First-principles data

Q: What does PET-OMat-S (machine-learned potential) give for Hg2Ge2Bi3As in C2, No. 5 (remark: without LO-TO splitting)?
A: The ω_max(Γ) is 212 1/cm.

Q: What does DFT (r2SCAN) give for Sn4PbS5 in R-3m, No. 166 (remark: without LO-TO splitting)?
A: The ω_max(Γ) is 232 1/cm.

Q: What does hybrid DFT (HSE06) give for SnAuCo in I4/mmm, No. 139 (remark: without LO-TO splitting)?
A: The ω_max(Γ) is 226 1/cm.

Q: What does MACE-MPA-0 (machine-learned potential) give for TaAs (tantalum arsenide) in I41md, No. 109 (sheared by +4.5% between the [001] and [110] axes) (remark: without LO-TO splitting)?
A: The ω_max(Γ) is 261 1/cm.
When TaAs (I41md) is measured, the highest zone-centre phonon is 261 cm⁻¹ (at room temperature, by polarised Raman scattering, on a single crystal).